At the DFT (PBEsol) level, Ag2CuIn [P3m1] (at 12 GPa) shows a cell volume per atom of 15.4 Å^3/atom.
According to hybrid DFT (HSE06), La3NiN3 [P4/mmm] has a cell volume per atom of 17.4 Å^3/atom.
According to hybrid DFT (HSE06), CaScSb2 [I4/mmm] (+1.2% biaxial strain in the (001) plane) has a cell volume per atom of 29.0 Å^3/atom.
At the DFT (r2SCAN) level, Cd2ZnC10N4O8H14Cl4 [P-1] shows a cell volume per atom of 12.4 Å^3/atom.
According to DFT (PBEsol), Lu4FeZn3 [P4/mmm] has a cell volume per atom of 19.2 Å^3/atom.
According to r2SCAN+D3(BJ), LaFCl2 [P6_3/mmc] (-1.6% biaxial strain in the (0001) plane) has a cell volume per atom of 23.4 Å^3/atom.
According to DFT-LDA, beta-acetonitrile (ethanenitrile) has a cell volume per atom of 8.3 Å^3/atom. When it is measured, the volume is 10.74 Å³/atom (206 K, diffraction).
At the r2SCAN+rVV10 level, beta-tin elemental silicon [I4_1/amd] shows a cell volume per atom of 15.2 Å^3/atom. In experiments on Si (Fd-3m), the volume is 20.02 Å³/atom (diffraction).
According to DFT (PBEsol), ZnS [P63mc] (at 5 GPa) has a cell volume per atom of 18.2 Å^3/atom. Experimentally, ZnS (4-layer polytype, P63mc) at ambient pressure has a volume of 19.81 Å³/atom (diffraction).
According to r2SCAN+D3(BJ), C8H10N2O6 [P1] (+1.2% uniaxial strain along [100]) has a cell volume per atom of 9.0 Å^3/atom. Experimentally, unstrained C8H10N2O6 (P1) has a volume of 9.63 Å³/atom (293 K, diffraction).
According to DFT (r2SCAN), Cu3AgAl4O8 [R-3m] has a cell volume per atom of 10.2 Å^3/atom.
According to hybrid DFT (HSE06), Mg3Pd4Cd2 [P-3m1] has a cell volume per atom of 17.0 Å^3/atom.
At the WC level, Ir2Ni [P-3m1] shows a cell volume per atom of 13.1 Å^3/atom.
At the DFT (r2SCAN) level, YCo2Al2 [I4/mmm] shows a cell volume per atom of 15.8 Å^3/atom.
At the OFR2 level, Nb2MoRu [P4/mmm] shows a cell volume per atom of 16.0 Å^3/atom.
According to PET-OMat-S (machine-learned potential), Y4HfZr3O14 [R-3m] (-1.5% biaxial strain in the (0001) plane) has a cell volume per atom of 13.1 Å^3/atom.
According to MACE-MPA-0 (machine-learned potential), Fe2Pd3Pt2Ni [Amm2] has a cell volume per atom of 14.2 Å^3/atom.
According to DFT (PBEsol), V3B2 [P4/mbm] has a cell volume per atom of 9.7 Å^3/atom. Experimentally, it has a volume of 10.02 Å³/atom (diffraction).
At the DFT (PBEsol) level, Fe3In2B2 [Cmmm] (spins ferromagnetic) shows a cell volume per atom of 11.7 Å^3/atom.
According to DFT (r2SCAN), MnPd4Ni [P-1] (remark: doubtful) has a cell volume per atom of 14.3 Å^3/atom.
According to DFT (r2SCAN), LaNi2S4 [I4_1/a] (spins alternating (110) planes) (remark: doubtful) has a cell volume per atom of 19.0 Å^3/atom.
According to DFT (PBEsol), Mn2Fe3Pt3 [R3m] (at 3 GPa) (remark: doubtful: the run may have ended in a false, metastable or unconverged electronic or spin state) has a cell volume per atom of 13.2 Å^3/atom.
According to optB88-vdW, Zn3AsCl3 [Pm] has a cell volume per atom of 25.4 Å^3/atom.
According to hybrid DFT (HSE06), Sr2PtCu [P6_3/mmc] has a cell volume per atom of 32.7 Å^3/atom.